Simulation summary

Formula	Symmetry	Theory	Result	experiment
beta-sodium metaaluminate	-	DFT-r2SCAN	mean Bader atomic volume of sodium 8.7 Å³; mean Bader atomic volume of aluminum 3.5 Å³; mean Bader atomic volume of oxygen 18.4 Å³	-
Rh₄InBi₁₂	Im-3	r2SCAN+rVV10	highest zero-field quadrupole resonance frequency of the Bi nuclei 59.1 MHz	-
La₃MnS₆	Cmc2₁	r2SCAN+rVV10	minimum Mn–S interatomic distance 2.26 angstrom; minimum La–S interatomic distance 2.78 angstrom	-
LaAuGa₆	P4/mmm	DFT-r2SCAN	bulk modulus K 83 GPa	-
Cs₂TcClF₅	I4mm	r2SCAN shifted to the HSE06 gap	direct absorption onset at α = 1 μm⁻¹ 4.30 eV; theoretical absorption onset energy minus bandgap 0.08 eV; direct absorption onset at α = 10 μm⁻¹ 5.80 eV; 589 nm absorption coefficient due to k-conserving transitions 0.00 per μm; ideal solar cell efficiency η (thickness L = 0.5 μm, direct absorption) 0.0 %	-
CuInHfTe₃	P2₁/m	DFT-r2SCAN	Eg (r2SCAN, no SOC) 0.22 eV	-
FeVSbO₆	P4₂nm	r2SCAN+U	elastic tensor component C11 295 GPa; elastic tensor component C12 186 GPa; elastic tensor component C13 165 GPa; elastic tensor component C33 432 GPa; elastic tensor component C44 122 GPa; elastic tensor component C66 214 GPa	-
Rb₂Li₂HfSe₄	C2/m	r2SCAN+rVV10 shifted to the HSE06 gap	theoretical absorption onset energy minus bandgap 0.06 eV; direct absorption onset at α = 10 μm⁻¹ 3.31 eV; 589 nm absorption coefficient due to k-conserving transitions 2.9 per μm; ideal solar cell efficiency η (thickness L = 0.5 μm, direct absorption) 22.7 %	-
InAlSe3	C2/m	DFT-HSE06	theoretical smallest direct gap 1.70 eV; theoretical band gap with SOC 1.66 eV	-
BaRh₂F₁₂	P-1	r2SCAN+rVV10	elastic tensor component C11 60.7 GPa; elastic tensor component C12 17.5 GPa; elastic tensor component C13 18.2 GPa; elastic tensor component C22 50.0 GPa; elastic tensor component C23 16.9 GPa; elastic tensor component C33 46.9 GPa	-
RbPuIrO₆	C2/m	DFT-r2SCAN	size of the spin moment per oxygen atom with spin-orbit interaction included 0.07 μ_B; net spin moment with SOC 2.01 μB per formula unit	-
gamma-manganese(III) oxyhydroxide	P2₁/c	r2SCAN+U	hydrostatic pressure coefficient of the energy gap -27.4 meV/GPa; theoretical dE_g/d ln V 2.84 eV; theoretical rate of change of the minimum vertical gap with the natural logarithm of volume 3.00 eV; volume dependence of the magnetic moment, ∂ln m/∂ln V 0.17; bulk modulus B 104 GPa	bulk modulus = 98 GPa (powder, synchrotron X-ray diffraction in a diamond anvil cell)
Na₂CuO₂	Immm	r2SCAN+U	formation energy -1.3 eV atom⁻¹	-
C₅H₄MnN₂O₅	P2₁	r2SCAN with spin–orbit coupling	magnetocrystalline anisotropy constant 0.019 MJ/m³; magnetic anisotropy energy (MAE) 0.020 meV per magnetic atom	-
NaTlSO₄	P31c	DFT-r2SCAN	formation energy -1.6 eV atom⁻¹	-
CuAsO4	C2/c	r2SCAN shifted to the HSE06 gap	theoretical absorption onset energy minus bandgap 0.23 eV; direct absorption onset at α = 10 μm⁻¹ 3.17 eV; 589 nm absorption coefficient due to k-conserving transitions 0.00 per μm; ideal solar cell efficiency η (thickness L = 0.5 μm, direct absorption) 5.7 %	-
HoCo₄B₄	P4₂/nmc	DFT-r2SCAN	D(EF) 0.35 per eV per atom	-
Sr₂Rh₃PtSn₄	P-4m2	DFT-r2SCAN	D(EF) 0.71 per eV per atom	-
La₅Sc₄Ga₄	I4/m	DFT-r2SCAN	crystallographic density Dx 5.30 g/cm^3	-
LaCu2	P6/mmm	DFT-r2SCAN	mean Bader effective charge QB of La 1.42 e; mean Bader effective charge QB of Cu -0.71 e	-
C10H14N8NiO2	C2/m	r2SCAN+rVV10	CBM effective mass 3.10 m_0	-
Sr₃Fe₂O₅Br₂	I4/mmm	DFT-HSE06	theoretical band gap 3.7 eV	-
Sr₆AgN	C2/m	r2SCAN+rVV10	elastic tensor component C46 -2.0 GPa	-
LiAgCaI₄	Imma	r2SCAN+rVV10	formation energy -1.2 eV atom⁻¹	-
Mg₆Se₅S	C2/m	DFT-r2SCAN	elastic tensor component C46 -2.6 GPa	-
Y₆MoSb₂	P-62m	r2SCAN+rVV10	mean Bader effective charge QB of Y 1.31 e; mean Bader effective charge QB of Mo -3.62 e; mean Bader effective charge QB of Sb -2.13 e	-
Sc2Zr3N4	P-3m1	DFT-r2SCAN	crystallographic density Dx 5.89 g/cm^3	-
ScHfAg	C2/m	DFT-r2SCAN	DOS at the Fermi level (SOC included) 0.73 per eV per atom	-
Ta₂CrRh	P4/mmm	DFT-r2SCAN	unscreened Drude plasma energy 4.80 eV; lowest unscreened intraband plasma energy over electric-field directions 4.26 eV; position of the lowest plasmon resonance 16.61 eV; solar absorptance of an opaque sample 40 %; daylight transmittance of a 10 nm film 16 %; hyperbolic window width 0.00 eV	-
YbAuIn	P-62m	DFT-r2SCAN	5d-projected local density of states at the Fermi level per eV per ytterbium atom 0.71; 4f-projected local density of states at the Fermi level per eV per ytterbium atom 1.19; 5d-projected local density of states at the Fermi level per eV per gold atom 0.080; 5s-projected local density of states at the Fermi level per eV per indium atom 0.038; 5p-projected local density of states at the Fermi level per eV per indium atom 0.60	-
Ca7Pd3	P63mc	DFT-r2SCAN	reflectivity for light of wavelength 450 nm 45 %; reflectivity for light of wavelength 550 nm 64 %; reflectivity for light of wavelength 633 nm 69 %; reflectivity for light of wavelength 650 nm 70 %	-
BaLaCu2As2	P-3m1	DFT-r2SCAN	reflectivity for light of wavelength 450 nm 38 %; reflectivity for light of wavelength 550 nm 43 %; reflectivity for light of wavelength 633 nm 48 %; reflectivity for light of wavelength 650 nm 47 %	-